First-principles data

Calculations on the neutral point defect Mo_Cl (site 3 of 3) in MoS₂Cl₃ in P2₁/c (24-atom cell) with CAM-B3LYP (remark: doubtful: the moment doesn't fit the electron count, so bands are partly filled on this k-mesh) yield a computed widest gap near the Fermi level of 0.924 eV, a computed gap between filled and empty levels of 0.000 eV, a net spin moment of the cell of 2 μB and a largest spin moment on one atom of 1.364 μB.

Calculations on a neutral Si interstitial in SiP in P-3m1 (36-atom cell) with HSE06+D3(BJ) yield a computed widest gap near the Fermi level of 0.520 eV and a computed gap between filled and empty levels of 0.000 eV. Measurements on undoped SiP (Cmc21) find a band gap of 1.71 eV.

Calculations on LiAgPb₂Cl₆ in R3 with r2SCAN+rVV10 yield a computed widest gap near the Fermi level of 3.819 eV and a computed gap between filled and empty levels of 3.819 eV.

Calculations on Pb substituting for Bi (site 3 of 3) in BiTeO4 in P1 (1 in 8) with GGA-PBEsol (remark: doubtful) yield a computed widest gap near the Fermi level of 1.474 eV.